Computed values

Compound & Space group & System & Functional & Remark & Result & experiment \\
\hline
CsGaS$_{2}$-mC16 & - & (001) in-plane biaxial strain of -2.4% & PBE & - & volume per atom 32.0 Å³/atom & unstrained CsGaS2 (C2/c): volume 30.83 Å³/atom (diffraction) \\
KNbO3 & Pm-3m & -2.4% uniaxial strain along [111] & GW (G0W0@PBE) & - & computed minimum direct band gap 3.004 eV & - \\
orthorhombic CaCdZn$_{2}$O$_{4}$ & Amm2 & under biaxial strain of +3% in the (010) plane, other dimensions fixed & r2SCAN & - & m$_{h}$* (harmonic average over directions) 0.726 m₀ & - \\
SnGe3Te4 & Pm & +3% biaxial strain in the (001) plane & rev-vdW-DF2 & - & strain energy per atom 11.24 meV per atom; average in-plane stress (tensile positive) 1.996 GPa & - \\
trigonal Cd$_{2}$MnS$_{2}$Se & P3m1 & - & PBE & not the ground state & electron effective mass 0.08 m₀ & - \\
monoclinic Mn$_{3}$NiV$_{8}$O$_{16}$ & Cm & - & r2SCAN & - & largest on-site spin moment 4.440 Bohr magnetons & - \\
tetragonal RuVSi$_{4}$ & P4/mmm & - & SevenNet-0 (machine-learned potential) & - & elastic constant C$_{44}$ 81.81 GPa & - \\
LiAsO2 & R-3m & on the lattice of LiSbO2 & PBE+D3(BJ) & - & computed minimum direct band gap 1.381 eV & - \\